With DFT (LDA), we obtain for PtRh3Al4 [Im-3m, cubic] a volume of 13.1 Å³/atom. Calculations on MgGeP2 [I-42d] (at 1.5 GPa) with DFT (LDA) yield a volume of 21.1 Å³/atom. With rMS-RPBEl, we obtain for Sc3Mn2IrSnGe2 [Amm2, orthorhombic] (+4.5% uniaxial strain along [010]) a net magnetic moment of 0.75 μB/atom. Experiment gives LaFeO3 (orthorhombic perovskite, Pnma) an ordered moment of 4.6 μB (for Fe). Calculations on lanthanum iron oxide (LaFeO3) [Imma, orthorhombic] with vdW-DF2 yield a density of states within about 0.2 eV of the Fermi level of 0.561 states/eV per atom, a spin polarisation near the Fermi level of -50.90 % and a largest spin moment on one atom of 3.184 μB. Calculations on RhSn2 [Cmce, orthorhombic] (+2% uniaxial strain along [100], other dimensions held) with hybrid DFT (HSE06) yield an energy relative to the unstrained cell of 4.631 meV/atom and a uniaxial stress, positive in tension of 3.670 GPa. With rVV10, we obtain for C6H8N10O10 [P-1, triclinic] (+1% biaxial strain in the (001) plane) a mean electron effective mass of 4.01 m_e. In the lab, unstrained ZrPo (P63/mmc) shows a volume of 24.30 Å³/atom (diffraction). With hybrid DFT (HSE06), we obtain for ZrPo [P6_3/mmc, hexagonal] (+0.5% uniaxial strain along [1-100]) a volume of 25.6 Å³/atom. With evGW@r²SCAN, we obtain for CsKTi2O12I2 [C2, monoclinic] a theoretical smallest direct gap of 5.661 eV.